Compound; Symmetry; Functional; Remark; Formation energy [eV/atom]; experiment
filled skutterudite CaFe4Sb12; -; r2SCAN+rVV10; -; -0.10; -
CsTbCdSe3; No. 63; vdW-DF-cx; -; -1.39; -
SmRh2; No. 227; vdW-DF-cx; -; -0.70; formation enthalpy -197 kJ/mol (by direct synthesis calorimetry)
RhGa3; No. 136; PET-MAD (a learned potential that was trained on r2SCAN), at its own relaxed structure and not DFT's; -; -0.43; formation enthalpy -179.6 kJ/mol (powder, high-temperature direct synthesis calorimetry)
Sm2Mn3Sb4S12; C2/m; r2SCAN+rVV10; -; -1.05; -
CsInCl3; No. 87; r2SCAN+rVV10; -; -1.79; -
AlB2-type CrB2; No. 191; MACE-MPA-0 (a learned potential that was trained on PBE), at its own relaxed structure and not DFT's; -; -0.35; formation enthalpy -125.4 kJ/mol (298 K)
Pb2V2O5(SeO3)2; No. 2; r2SCAN; -; -1.71; -
Pt2Al3; No. 164; HSE06, corrected for spin-orbit coupling; -; -1.13; formation enthalpy -475 kJ/mol (quoted from the de Boer and Pretorius compilations)
NdTe2; No. 129; vdW-DF3-opt2; -; -1.30; -
SiI4; No. 205; MACE-MPA-0 (a learned potential that was trained on PBE), at its own relaxed structure and not DFT's; -; -0.37; formation enthalpy -189.53 kJ/mol (298.15 K, solution calorimetry)
double perovskite Ca3WO6; -; PET-OMATPES (a learned potential that was trained on r2SCAN), at its own relaxed structure and not DFT's; -; -3.03; formation enthalpy -2930 kJ/mol (298 K, thermochemical tables)
alpha-MgH2; No. 136; PET-OMATPES (a learned potential that was trained on r2SCAN), at its own relaxed structure and not DFT's; -; -0.26; formation enthalpy -75.3 kJ/mol (rutile)
PrNi5; No. 191; r2SCAN0; -; -0.21; formation enthalpy -161 kJ/mol (298 K, uses interpolated dissolution enthalpy for Pr, aluminium solution calorimetry)
orthorhombic SiP; -; r2SCAN; -; -0.18; formation enthalpy -15 kcal/mol
trirutile NiTa2O6; -; LDA; -; -2.64; -
WOF4; P-1; r2SCAN+D4; -; -2.78; WOF4 (C2/m): formation enthalpy -1407 kJ/mol (298 K)
Zn2MoO4(TeO3); P21; PBEsol; -; -1.58; -
zircon-type TmPO4; -; optB88-vdW; -; -3.26; formation enthalpy -1965 kJ/mol, or -3.394 eV/atom (powder, 298.15 K, oxide-melt solution calorimetry)
Lu2O3; No. 206; RPBE; -; -3.35; formation enthalpy -452.8 kcal/mol, or -3.927 eV/atom (298 K, combustion calorimetry)
AlB2-type ScB2; -; PET-OMat (a learned potential that was trained on PBE), at its own relaxed structure and not DFT's; -; -0.83; formation enthalpy -307 kJ/mol, or -1.061 eV/atom (AlB2 type, solution calorimetry)
CdSc2S4; No. 227; r2SCAN+rVV10; -; -1.83; -
LaAl; No. 63; r2SCANh; -; -0.50; -
In6S7; No. 11; rev-vdW-DF2; -; -0.58; -
8H hexagonal perovskite LiBa4Ta3O12; -; PBE0; -; -3.09; -
Cs4Ge(P2Se6)2; Pca21; BLYP; it relaxed far from the starting structure; -0.58; -
willemite-type Zn2GeO4; -; r2SCAN; -; -1.75; -
Tl3AsS4; No. 62; rVV10; -; -0.32; -
Fe2Ge3; P-4c2; vdW-DF3-opt2; -; -0.15; -
C15 LuFe2; Fd-3m; r2SCAN+rVV10; -; -0.07; -
Hf5Sn3; No. 193; optB88-vdW; -; -0.35; -
BiMg2VO6; Pnma; PBE0; -; -2.35; -